Computed values

Experiment gives ZnTe (F-43m) at ambient pressure a volume of 28.22 Å³/atom (diffraction). ZnTe [F-43m] (at 4.5 GPa) was studied in MS2, where its cell volume per atom equals 25.8 A^3/atom.
Within PET-OMAD-S (machine-learned potential), TiCu2Al [Fm-3m] (under 16 GPa pressure) (remark: without LO-TO splitting) is found to have a highest optical phonon frequency at Γ of 338 1/cm.
Within PBE, rutile RuO2 (under 1.5 GPa pressure) is found to have a density of states within about 0.2 eV of the Fermi energy of 0.579 states/eV per atom.
inverse perovskite Sr3NSb was studied in PBEsol, where its lowest q = 0 optical phonon frequency ν_opt (minus sign if imaginary) equals 74.26 1/cm, its lattice thermal conductivity (κ_xx + κ_yy + κ_zz)/3 at 300 K equals 2.461 W/mK and its direction-averaged lattice contribution to the thermal conductivity at 300 K with every element isotopically pure equals 2.467 W/mK.